Lu4Ru7Ge6 in Im-3m | r²SCAN | volume 16.5 Å3/atom [experiment: volume = 16.45 Å³/atom (diffraction)]
triclinic Bi14WO24 in P1, No. 1 | r2SCANh | volume 17.1 Å3/atom
Zr4RhSi in I422 | r²SCAN | volume 19.5 Å3/atom
monoclinic Na2Ba3(CN2)4 in P21/c, No. 14 | r2SCAN+rVV10 | volume 15.2 Å3/atom
NaGaGe2O6 clinopyroxene | HSE06 | volume 11.5 Å3/atom [experiment: volume = 11.46 Å³/atom (293 K, diffraction)]
tetragonal Nd2Pd2O5 in P42/m, No. 84 | HSE06 | volume 13.4 Å3/atom
monoclinic SrGa2Ge2O8 in P21/c, No. 14 | HSE06 | volume 14.9 Å3/atom [experiment: volume = 14.68 Å³/atom (diffraction)]
Y2AlTe in Cmcm | r²SCAN | volume 27.3 Å3/atom
SnSb3 in Im-3m | r2SCAN+rVV10 | volume 28.7 Å3/atom
orthorhombic lanthanum gallate | r2SCAN+rVV10 | volume 11.7 Å3/atom [experiment: volume = 11.74 Å³/atom (diffraction)]
trigonal ordered Mg0.25Zn0.75S in P3m1, No. 156 | r²SCAN | volume 20.3 Å3/atom
orthorhombic YNiAg in Cmcm, No. 63 | r²SCAN | volume 19.0 Å3/atom